DFT results

| compound | symmetry | system | measured | theory | result |
|---|---|---|---|---|---|
| Sc2SeTe2 | - | two-dimensional (2D) nanosheet, +1% in-plane uniaxial strain perpendicular to the shortest lattice vector | - | PBE | harmonic average of the effective mass of holes over crystal directions 0.192 m₀; strain energy 0.442 meV per atom; uniaxial stress (tension positive) 0.674 N/m |
| Al7Ni | Cmmm, #65 | - | - | PBE+rVV10L | density of states within about 0.2 eV of the Fermi energy 0.388 states/eV per atom |
| Ca2GePd2 | Fdd2, #43 | under biaxial strain of -0.5% in the (100) plane | - | PBE | computed VBM–CBM gap 0.0 eV |
| Ca2InLiO4 | P4/mmm, #123 | - | - | MACE-MPA-0 (machine-learned potential) | polycrystalline shear modulus in the Voigt-Reuss-Hill approximation 31.39 GPa; Young's modulus E in the Hill approximation 84.12 GPa; single-crystal elastic constant C11 237.4 GPa; single-crystal elastic constant C12 115.9 GPa; single-crystal elastic constant C13 15.08 GPa; single-crystal elastic constant C33 116.0 GPa |
| BaSrZr2O6 | Imm2 | - | - | PBEsol | formation enthalpy -3.4 eV atom⁻¹ |
| Sr3Pb3Nb4S16 | C2/m | on the lattice of Ba3Pb3Nb4S16 | - | PBE | computed minimum vertical band gap 1.679 eV |
| wurtzite MgTe | P63mc | +1.6% uniaxial strain along [0001] | - | PBE | strain energy 1.159 meV per atom; uniaxial tensile stress (negative in compression) 0.694 GPa |
| WVC2 | Pmm2 | - | - | MACE-MPA-0 (machine-learned potential) | lowest optical-branch frequency at the BZ center (negative for an imaginary mode) 175.1 cm^-1 |
| Cu4GaO8Sc3 | P-3m1, #164 | - | - | PBEsol | CBM effective mass 0.57 m₀ |
| As2Ho2Ni | P6_3/mmc, #194 | - | - | PBE | average volume per atom 20 Å³ per atom |
| O3PbTi | Amm2, #38 | - | O3PbTi (P4mm): volume = 12.68 Å³/atom (298 K, diffraction) | PBE | average volume per atom 13 Å³ per atom |
| InAl5P2As4 | Pmm2 | +2.4% biaxial strain in the (010) plane | - | r2SCAN | harmonic average of the effective mass of holes over crystal directions 0.268 m₀ |
| Cd2HgS2Se | P3m1, #156 | - | - | HSE06 | computed minimum vertical band gap 0.853 eV |
| wurtzite CuI | P63mc | - | - | r2SCAN+D3(BJ) | energy difference ΔE with respect to the P-3m1 phase 8.47 meV per atom |
| ZrSn2PtS8 | C2/m | - | - | r2SCAN | CBM effective mass 0.42 m₀ |
| hcp Os | - | +2% [11-20] uniaxial strain | - | PBE | density of states within about 0.2 eV of the Fermi energy 0.579 states/eV per atom; average electron speed at the Fermi level 7.887 10⁵ m/s |